Q: What does r2SCAN+rVV10 give for tetragonal SnBi2Te (space group P4/nmm, no. 129)?
A: The states at the Fermi level per eV per atom of its element (Sn 5s) is 0.010, the states at the Fermi level per eV per atom of its element (Sn 5p) is 0.036, the states at the Fermi level per eV per atom of its element (Bi 6s) is 0.016, the states at the Fermi level per eV per atom of its element (Bi 6p) is 0.22, the states at the Fermi level per eV per atom of its element (Te 5s) is 0.003 and the states at the Fermi level per eV per atom of its element (Te 5p) is 0.032.

Task: estimate the DFT-r2SCAN result for orthorhombic BaZnGa2Si (space group Imm2, no. 44).
Answer: energy of formation -0.40 eV/atom

Q: What does r2SCAN with spin–orbit coupling give for rhombohedral K3Sc3HfS8 (space group R-3m, no. 166)?
A: The valence spin splitting is 0.00 meV, the valence spin splitting coefficient α is 0.00 eV Å, the conduction spin splitting is 0.00 meV and the conduction spin splitting coefficient α is 0.00 eV Å.

Q: What does DFT-r2SCAN give for rhombohedral Ca3Pd7Zn2 (space group R-3m, no. 166)?
A: The field gradient Vzz (Zn) is -7.34 ×10²¹ V/m², the field gradient's asymmetry (Zn) is 0.00, the quadrupole coupling size (Zn) is 21.7 MHz and the highest NQR line (Zn) is 6.50 MHz.

Task: estimate the DFT-r2SCAN result for orthorhombic Nb2Co2In (space group Cmmm, no. 65).
Answer: mean field temperature 480 K

Task: estimate the DFT-r2SCAN result for orthorhombic strontium monoaluminate (SrAl2O4) (space group Pnma, no. 62).
Answer: volume 10.2 Å³/atom
When SrAl2O4 (P21) is measured, the volume is 13.71 Å³/atom (diffraction).

Q: What does DFT-r2SCAN give for triclinic Hf2Zr13 (space group P-1, no. 2)?
A: The nearest neighbours (Hf–Zr) is 2.90 Å and the nearest neighbours (Zr–Zr) is 2.90 Å.

Q: What does DFT-r2SCAN give for tetragonal Ca2YIn (space group P4mm, no. 99)?
A: The site moments (Y) is 0.09 μB.

Q: What does DFT-r2SCAN give for orthorhombic MgInGaS4 (space group Imma, no. 74)?
A: The energy above hull is 36 meV/atom, the cohesive energy is 3.71 eV/atom and the density is 3.89 g/cm³.

Task: estimate the DFT-HSE06 result for LiNO3 (space group R-3c).
Answer: calculated least direct gap 5.58 eV and calculated band gap with spin-orbit coupling 5.19 eV

Q: What does DFT-HSE06 give for rhombohedral RbNpS2 (space group R-3m, no. 166)?
A: The calculated least direct gap is 1.46 eV.

Task: estimate the DFT-r2SCAN result for monoclinic Li3CeBi2Se6 (space group C2/m, no. 12).
Answer: site moments (Ce) 1.02 μB

Task: estimate the DFT-r2SCAN result for tetragonal Ca2Zn3Ga5 (space group P-4m2, no. 115).
Answer: resistivity times mean free path along worst axis 24.6 ×10⁻¹⁶ Ω m²

Task: estimate the r2SCAN with spin–orbit coupling result for trigonal K3At2Cl (space group P-3m1, no. 164).
Answer: valence spin splitting 0.00 meV, valence spin splitting coefficient α 0.00 eV Å, conduction spin splitting 0.00 meV and conduction spin splitting coefficient α 0.00 eV Å

Q: What does DFT-r2SCAN give for Sc6MgCu5 (space group Cmmm)?
A: The colour CIELAB (L*) is 70, the colour CIELAB (a*) is 5, the colour CIELAB (b*) is 4 and the colour CIELAB (C*) is 7.

Task: estimate the DFT-r2SCAN result for tetragonal K4LaPu3O12 (space group I4/mmm, no. 139).
Answer: electron density of states mass 5.3 m_e, effective density of conduction states at 300 K 3.1e+20 per cm³, distance to the next conduction band of its spin 0.05 eV, distance to the conduction bottom of the other spin 0.15 eV, hole mass 3.9 m_e and hole density of states mass 4.9 m_e

Task: estimate the DFT-r2SCAN result for hexagonal CaRu2Al9 (space group P6/mmm, no. 191).
Answer: unscreened plasma energy of free electrons 2.84 eV, least unscreened plasma energy over polarisations 2.20 eV, lowest plasmon 16.52 eV, sunlight absorbed by an opaque piece 47 %, daylight through a 10 nm film 13 % and width of hyperbolic range 0.00 eV

Task: estimate the r2SCAN+U result for tetragonal La2CuTi3O10 (space group I-4m2, no. 119).
Answer: quadrupole coupling size (Cu) 89.6 MHz and highest NQR line (Cu) 44.8 MHz

Task: estimate the DFT-r2SCAN result for triclinic PdSn(BO3)2 (space group P-1, no. 2).
Answer: mean electron mass 2.40 m_e

Task: estimate the DFT-r2SCAN result for orthorhombic ordered Pd2Sn0.5Ge0.5 (space group Pnma, no. 62).
Answer: volume 16.1 Å³/atom

Task: estimate the DFT-r2SCAN result for monoclinic CaMg3In2 (space group C2/m, no. 12).
Answer: unscreened plasma energy of free electrons 3.99 eV, least unscreened plasma energy over polarisations 3.06 eV, lowest plasmon 11.24 eV, plasmonic quality −ε1/ε2 at 633 nm 0.53, sunlight absorbed by an opaque piece 30 % and daylight through a 10 nm film 18 %

Q: What does DFT-r2SCAN give for Hf3Ti (space group Imm2)?
A: The states at the Fermi level per eV per atom of its element (Hf 5d) is 0.55 and the states at the Fermi level per eV per atom of its element (Ti 3d) is 0.91.

Task: estimate the r2SCAN+rVV10 shifted to the HSE06 gap result for SrCl2·2H2O (space group C2/c).
Answer: onset of direct absorption at 1 per μm 6.77 eV, calculated onset above band gap 0.07 eV, onset of direct absorption at 10 per μm 7.66 eV, direct absorption at 589 nm 0.00 per μm and efficiency of an ideal solar cell 0.5 μm thick by direct absorption 0.0 %

Q: What does r2SCAN+rVV10 give for BiAuSeS (space group R3m)?
A: The nearest neighbours (Au–S) is 2.26 Å, the nearest neighbours (Au–Se) is 2.39 Å and the nearest neighbours (Bi–S) is 2.82 Å.